DFT results

GeTi3O8 in C2 | DFT-PBEsol | cell volume per atom 23.4 Å³ per atom
MoFe$_{2}$B$_{4}$ in #71, uniaxially strained by -0.75% along [001] | MACE-MPA-0 (machine-learned potential) | cell volume per atom 8.2 Å³ per atom; vs measured: unstrained MoFe2B4 (Immm): volume = 8.47 Å³/atom (diffraction)
AgMnHf$_{2}$F$_{11}$ in #12 | PBE+U | cell volume per atom 15.6 Å³ per atom
BiNiO$_{3}$ in #99, at a pressure of 6 GPa | SevenNet-0 (machine-learned potential) | cell volume per atom 11.1 Å³ per atom